Calculated properties

MgHg$_3$Zn$_4$S$_8$ in Pm, #6 was studied in DFT-PBEsol, where its cell volume per atom equals 22 A^3/atom.
Within LAK, HfTaN in Pmn2$_1$, #31 (Pmn21 ordering, 42% unlike pairs) (remark: doubtful: it includes the strain energy of another functional's geometry) is found to have a relative energy taking the Pm atomic ordering with 50% unlike-species pairs as zero of 9.166 meV per atom.
GeSn$_2$N$_4$ in P2$_1$/m, #11 was studied in DFT-PBEsol, where its calculated E$_{gap}$ equals 0.5 eV.
LiAgCl$_2$ in R-3m, #166 ([1-100] axis strained uniaxially by -0.8%) was studied in SevenNet-l3i5 (machine-learned potential), where its cell volume per atom equals 20 A^3/atom.
Within PET-OMat-S (machine-learned potential), gallium-I (under 2 GPa pressure) (remark: without LO-TO splitting) is found to have an ω$_{max}$(Γ) of 238 1/cm. Experiment gives Ga (Cmce) at ambient pressure a highest zone-centre phonon of 246 cm⁻¹ (Raman scattering).
Within DFT-PBEsol, beta-lithium aluminide (remark: without LO-TO splitting) is found to have an ω$_{max}$(Γ) of 368 1/cm.
Within PET-OMAD-S (machine-learned potential), GeSi5N8 in Pm (-1.5% biaxial strain in the (001) plane) is found to have a cell volume per atom of 11 A^3/atom.
Within DFT-r2SCAN, YIr$_5$ in P6/mmm, #191 is found to have an enthalpy of formation of -0.3 eV atom⁻¹.
CuGaCd in Pmmm, #47 ((001) plane strained biaxially by -2.25%) was studied in DFT-PBE, where its electronic density of states near the Fermi level (within about 0.2 eV) equals 0.301 states/eV per atom and its ⟨v$_F$⟩ equals 10.59 10⁵ m/s.
barium manganate(V) (Ba$_3$Mn$_2$O$_8$) in R-3m, #166 was studied in PBEsol+U, where its calculated E$_{gap}$ equals 1.6 eV.
Within DFT-PBE, La$_2$CrGa$_{10}$ in I4/mmm, #139 is found to have a lattice parameter a of 4.341 Å and a lattice parameter c of 27.80 Å.
Within GW (G0W0@PBEsol), RbAuSe in Cmcm, #63 (under biaxial strain of +2.4% in the (100) plane, other dimensions fixed) is found to have a calculated direct band gap of 3.149 eV.